Simulation summary

Task: estimate the r²SCAN result for PtCu<sub>2</sub>Ag in No. 40.
Answer: electron-phonon coupling constant λ 0.138 and electron mean free path at room temperature 28.52 nm

Task: estimate the r²SCAN result for AlAuMgCa in No. 36.
Answer: electron-phonon coupling constant λ 0.305 and electron mean free path at room temperature 10.48 nm

Task: estimate the PBEsol result for TaSi<sub>2</sub> in No. 63.
Answer: electron-phonon coupling constant λ 0.711 and electron mean free path at room temperature 3.622 nm

Task: estimate the PBEsol result for WV<sub>4</sub>Ti in No. 216 (remark: doubtful).
Answer: electron-phonon coupling constant λ 1.159 and electron mean free path at room temperature 1.458 nm

Q: What does r²SCAN give for Ca3InO in Pm-3m (remark: doubtful: two programs disagree under PBEsol)?
A: The electron-phonon coupling constant λ is 1.270.

Q: What does r²SCAN give for AlGaZn<sub>2</sub>Ca in No. 44 (at the lattice parameters of LaZn<sub>2</sub>GaAl)?
A: The electron-phonon coupling constant λ is 0.397 and the electron mean free path at room temperature is 11.10 nm.

Task: estimate the r²SCAN result for PtW in No. 51 (at the lattice parameters of TaPt).
Answer: electron-phonon coupling constant λ 0.435 and electron mean free path at room temperature 5.282 nm

Q: What does r²SCAN give for MoTiNb<sub>2</sub> in No. 225?
A: The electron-phonon coupling constant λ is 1.260 and the electron mean free path at room temperature is 1.950 nm.
Experimentally, MoTiNb2 (alloy, Im-3m) has an electron–phonon coupling constant of 0.55 (by McMillan's formula, McMillan formula from Tc and Debye temperature).